| crystal | space group | case | measured | theory | formation energy per atom [eV/atom] |
|---|---|---|---|---|---|
| YTaC2 | Fd-3m | - | - | DFT-r2SCAN | -0.62 |
| F6SiSr | R-3m | - | - | DFT-r2SCAN | -3.81 |
| BaCoN | Cmcm | - | - | r2SCAN+rVV10 | -0.55 |
| GaSe14Sm6Tl7 | R-3 | - | - | r2SCAN+rVV10 | -1.42 |
| CFe2LuSi | Cmcm | ISPIN = 1 | - | DFT-r2SCAN | -0.39 |
| GeO3Sn | R-3 | - | - | vdW-DF3-opt2 | -1.68 |
| Zr2Tl2B | P-3m1 | - | - | DFT-r2SCAN | -0.38 |
| Be2ErSi2 | I4/mmm | - | - | DFT-r2SCAN | -0.32 |
| Cd2GePt3 | R-3m | - | - | DFT-r2SCAN | -0.43 |
| LaLiO4Ti | P4/nmm | - | - | r2SCAN+rVV10 | -3.36 |
| NaO3Ta | R3c | - | NaO3Ta (orthorhombic perovskite, Pnma): formation enthalpy -1378 kJ/mol (powder, 298 K, oxide melt solution calorimetry with thermochemical cycle) | DFT-r2SCAN | -2.91 |
| BaCO3 | Pmmn | - | BaCO3 (Pnma): formation enthalpy -2.5264 eV/atom (298 K) | DFT-r2SCAN | -2.40 |
| Pd3Sb2Se2 | P-3m1 | - | - | DFT-r2SCAN | -0.36 |
| KYO2 | R-3m | - | - | DFT-r2SCAN | -3.02 |
| ThCuAsO | P4/nmm | - | - | HSE06+D3 | -2.13 |
| Sr8Mn8O21 | P2/m | - | - | r2SCANh | -2.60 |